Simulation summary

[PBEsol] KAgHfF6 (space group P312): atomic volume = 19 Å³/atom
[HSE06] BCuHg₂S₄ (space group I4̄, tetragonal): ΔH_f = -0.3 eV atom⁻¹
[r2SCAN] AgAuCs₄Cu₂ (space group Pmm2, orthorhombic): ΔH_f = 0.1 eV atom⁻¹
[r2SCAN] B11 TiAu (space group P4/nmm), +2.4% uniaxial strain along [001] (remark: without LO-TO splitting): highest optical phonon frequency at Γ = 284 1/cm
[OFR2] Ti2TaMo3 (space group Cmmm), +1% uniaxial strain along [100]: electronic DOS in a window of about ±0.2 eV centered on the Fermi energy = 1.482 states/eV per atom, E(ε) − E(0) = 0.410 meV/atom, σ_uniaxial (tensile > 0) = 0.796 GPa
[TM] F₆MgZr (space group Fm3̄m, cubic): atomic volume = 16 Å³/atom
[SevenNet-l3i5 (machine-learned potential)] Pd₂PtV (space group P4/mmm, tetragonal), -1.6% equibiaxial strain in (100) (remark: without LO-TO splitting): highest optical phonon frequency at Γ = 231 1/cm
[r2SCAN] Ca₃S₂Te (space group P3̄m1, trigonal) (remark: without LO-TO splitting): highest optical phonon frequency at Γ = 295 1/cm
[PBEsol] In4NP3 (space group P-4m2): atomic volume = 22 Å³/atom
[PET-OMAD-S (machine-learned potential)] Lu₃P₆YZr₂ (space group Amm2, orthorhombic), +1.5% (010) biaxial strain, out-of-plane dimension fixed: lowest optical-branch frequency at the BZ center (negative for an imaginary mode) = 52.67 1/cm
[optB86b-vdW] AgCu₃InMg (space group R3m, rhombohedral): electronic DOS in a window of about ±0.2 eV centered on the Fermi energy = 0.423 states/eV per atom
[r²SCAN+rVV10] Cd₃GeI₈ (space group R3̄m, rhombohedral): a = 8.481 Å, lattice parameter c = 20.78 Å, calculated density = 5.486 g/cm3, mean distance to the closest neighbouring atom = 2.995 Å, distance from cadmium to the closest atom in its first coordination shell = 2.988 Å, distance from cadmium to the furthest atom in its first coordination sphere = 2.999 Å
[LDA] AsBa₂Li₂P (space group P6̄m2, hexagonal) (remark: without LO-TO splitting): highest optical phonon frequency at Γ = 366 1/cm
[PBEsol] Co3Cu (space group P4/mmm) (remark: without LO-TO splitting): highest optical phonon frequency at Γ = 268 1/cm
[PBEsol] GaIn₃NSb₃ (space group Pm, monoclinic): electronic DOS in a window of about ±0.2 eV centered on the Fermi energy = 0.280 states/eV per atom
[PET-OMat-S (machine-learned potential)] wurtzite CdSe (space group P63mc), -1% biaxial strain in the (10-10) plane: atomic volume = 30 Å³/atom [observed: unstrained CdSe (P63mc): volume = 28.05 Å³/atom (diffraction)]